Calculated properties

[LDA] AlBNP (C2/m), at 15 GPa: cell volume per atom = 11.1 Å^3/atom
[r²SCAN] MgCdBeSnS4 (I-4): cell volume per atom = 22.7 Å^3/atom
[GGA-PBEsol] Cs2LaRuO6 (Fm-3m): cell volume per atom = 15.9 Å^3/atom
[PET-OMat-S (machine-learned potential)] Ta2Cr2AlC3 (P63/mmc), +0.5% biaxial strain in the (0001) plane: cell volume per atom = 11.6 Å^3/atom
[MACE-MPA-0 (machine-learned potential)] Au3MnTi4 (P4/mmm): cell volume per atom = 16.2 Å^3/atom
[GGA-PBEsol] Heusler Ru2SiTi, uniaxial strain ε = +1% along [110]: cell volume per atom = 13.1 Å^3/atom
[MACE-MPA-0+D3(BJ) (machine-learned potential)] LiS2Sb (Pnma): cell volume per atom = 21.3 Å^3/atom
[GGA-PBEsol] Co3NiSi8 (Cmmm), -0.8% isotropic strain within the (001) plane: cell volume per atom = 12.5 Å^3/atom
[HSE12s] C4Nb2TiW (R3m): cell volume per atom = 10.5 Å^3/atom
[r2SCAN0] rock-salt BaO (Fm-3m): cell volume per atom = 21.0 Å^3/atom
[SevenNet-l3i5 (machine-learned potential)] Mg8O2S3SeTe2 (Pmm2) (remark: doubtful: it relaxed to a cell whose proportions differ from the given one's by over 8%): cell volume per atom = 22.5 Å^3/atom
[r²SCAN] Ag (silver): cell volume per atom = 17.3 Å^3/atom; vs measured: volume = 17.05 Å³/atom (293 K, diffraction)
[rev-vdW-DF2] B3In3N4Sb2 (Amm2): cell volume per atom = 18.2 Å^3/atom
[PET-OMat-S (machine-learned potential)] Au2PbSn3 (P-4m2): cell volume per atom = 27.0 Å^3/atom
[HSE06] K2SeSnTe (P21/m), uniaxial strain ε = +0.75% along [010]: cell volume per atom = 40.1 Å^3/atom
[GGA-PBEsol] Ca3Y (P4/mmm): cell volume per atom = 37.5 Å^3/atom